Simulation summary

Compound; Symmetry; System; Theory; Remark; Result; measured
CaInGe; C2/m; -; HSE03; -; density of states within about 0.2 eV of the Fermi level 0.250 states/eV per atom; -
PdNiTe4; P2/m; +6.75% shear strain between [001] and [010]; HSE06+D3(BJ); -; lowest optical phonon at the zone centre (negative if imaginary) 79.45 cm⁻¹; -
SrCuIn; C2/m; -; r2SCAN meta-GGA; -; phonon-limited resistivity at 300 K 33 μΩ cm; -
InB3P2As2; Amm2; -; HSE06 hybrid DFT; -; bulk modulus 111 GPa; -
Mg2Si2P3Sb; C2; -; r2SCAN+rVV10; doubtful: it includes the strain energy of another functional's geometry; energy of formation -0.4 eV/atom; -
Hf6Al3CN2; C2/m; -; BEEF-vdW; -; volume 16 Å³/atom; -
AgCuPbSiTe4; I-4; -; PET-OMat-S (machine-learned potential); -; "shear modulus (Hill average) 4.79 GPa; Young's modulus (Hill average) 13.78 GPa; elastic constant C11 58.16 GPa; elastic constant C12 42.33 GPa; elastic constant C13 33.45 GPa; elastic constant C33 32.42 GPa"; -
Ta2NbWMo2; Cmmm; -; HSE12s; -; density of states within about 0.2 eV of the Fermi level 0.628 states/eV per atom; -
Al4PAs2Sb; I-42m; -; GFN1-xTB (tight binding); -; lowest optical phonon at the zone centre (negative if imaginary) 43.57 cm⁻¹; -
Ti4InGa; C2/m; -; r2SCAN meta-GGA; doubtful: it relaxed to a cell whose proportions differ from the given one's by over 8%; lowest optical phonon at the zone centre (negative if imaginary) 67.33 cm⁻¹; -
Hf2RhPt3; P4mm; -; HSE06 hybrid DFT; -; bulk modulus 200 GPa; -
Fe2NiPb; F-43m; -; HSE06 hybrid DFT; "doubtful: the run may have ended in a false, metastable or unconverged electronic or spin state; without LO-TO splitting"; top optical phonon 177 cm-1; -
Nb2AlC; R3m; -; SevenNet-0 (machine-learned potential); -; energy of formation -0.5 eV/atom; -
In2AlP2As; P3m1; -1.5% biaxial strain in the (0001) plane; DFT-LDA; -; calculated band gap 0.8 eV; -
GaSc4InN6; P3m1; -; PET-OMAD-S (machine-learned potential); -; "shear modulus (Hill average) 121.9 GPa; Young's modulus (Hill average) 301.8 GPa; elastic constant C11 370.6 GPa; elastic constant C12 118.3 GPa; elastic constant C13 91.21 GPa; elastic constant C33 385.6 GPa"; -
Ti2TaMoNb2C6; C2; -; PET-OMat-S (machine-learned potential); -; volume 11 Å³/atom; -
Hf3ZrCN3; P4/mmm; -; r2SCAN+D3(BJ)-ATM+SOC; -; volume 12 Å³/atom; -
SrAu2Al2; I4/mmm; -; DFT (PBEsol); -; phonon-limited resistivity at 300 K 16 μΩ cm; -
Ga2SSe2; Imm2; -; MN12-SX; -; calculated band gap 2.5 eV; -
MgCdGe2P3As; P1; +3% uniaxial strain along [010]; r2SCAN meta-GGA; -; "lowest optical phonon at the zone centre (negative if imaginary) 74.64 cm⁻¹; mean electronic relative permittivity 10.10; long-wavelength refractive index (mean over directions) 3.178"; -
Sr2Mg2Au2Si3Ge; C2; -; r2SCAN+SOC; -; volume 21 Å³/atom; -
MgTaPt2; Pmm2; -; r2SCAN meta-GGA; -; "lattice constant a 2.806 Å; lattice constant b 4.724 Å; lattice constant c 4.858 Å; density 15.36 g/cm³; mean distance to the nearest neighbour 2.755 Å"; -
L12 VIr3; -; -; PET-OMAD-S (machine-learned potential); -; volume 14 Å³/atom; volume 13.83 Å³/atom (diffraction)
Pb3Zn2SeSTe3; Cm; -; DFT (PBEsol); -; volume 30 Å³/atom; -
Sc6YGaO12; R-3; -; DFT (PBEsol); -; "shear modulus (Hill average) 75.03 GPa; Young's modulus (Hill average) 197.4 GPa; elastic constant C11 290.6 GPa; elastic constant C12 105.4 GPa; elastic constant C13 143.2 GPa; elastic constant C33 242.5 GPa"; -
RbLaTl2Br6; R3; -; AM05; -; calculated smallest direct gap 3.478 eV; -
Zr3SeS5; R3; -1% biaxial strain in the (0001) plane; r2SCAN+D3(BJ); -; "energy relative to the unstrained cell 2.377 meV/atom; mean in-plane stress, positive in tension -1.666 GPa"; -
SnGe5; Imm2; +3% biaxial strain in the (010) plane; HSE06 hybrid DFT; -; "energy relative to the unstrained cell 19.80 meV/atom; mean in-plane stress, positive in tension 4.069 GPa"; -
MgCdZn5O7; R3m; -; r2SCAN meta-GGA; -; mean electron mass 0.21 m_e; -
BeZnSi2SbP3; P1; -; DFT (PBEsol); -; "density 3.713 g/cm³; mean distance to the nearest neighbour 2.249 Å; lattice constant a 5.373 Å; lattice constant b 5.399 Å; lattice constant c 6.503 Å; mean distance from P to its 4 nearest neighbours 2.273 Å"; -
MgY3N; Pm-3m; -; PET-MAD-S 1.6 (machine-learned potential); -; energy of formation -0.9 eV/atom; -
TaNb5S6; P-31m; +3% biaxial strain in the (0001) plane; r2SCAN meta-GGA; -; volume 16 Å³/atom; -